First-principles data

NiPdGeSi (010) surface (space group Pmc21), thickness t = 6.1 Å; PBEsol; work function: 4.28 eV
3R-niobium(IV) sulfide (space group R3m), sheet, 2 ML; LDA; work function: 6.30 eV
rock salt indium mononitride (001) surface, thickness t = 11.6 Å; revPBE+D3(BJ); work function: 4.10 eV
NiCoSi2 (001) surface (space group P21), thickness t = 13.3 Å; r2SCAN; work function: 4.82 eV
half-Heusler yttrium platinum antimonide (110) surface, thickness t = 6.9 Å; PBE (remark: doubtful); work function: 3.69 eV
MnP-type chromium(III) phosphide (100) surface, thickness t = 7.9 Å; PBEsol (remark: doubtful); work function: 4.98 eV
indium(II) selenide (010) surface (space group Pnnm), thickness t = 16.7 Å; SCAN; work function: 4.61 eV [measured: InSe (R3m): work function = 4.5 eV ((001) face, XPS secondary-electron cutoff)]
InMo3Se3 (0001) surface (space group P63/m), thickness t = 6.7 Å; PBEsol; work function: 4.34 eV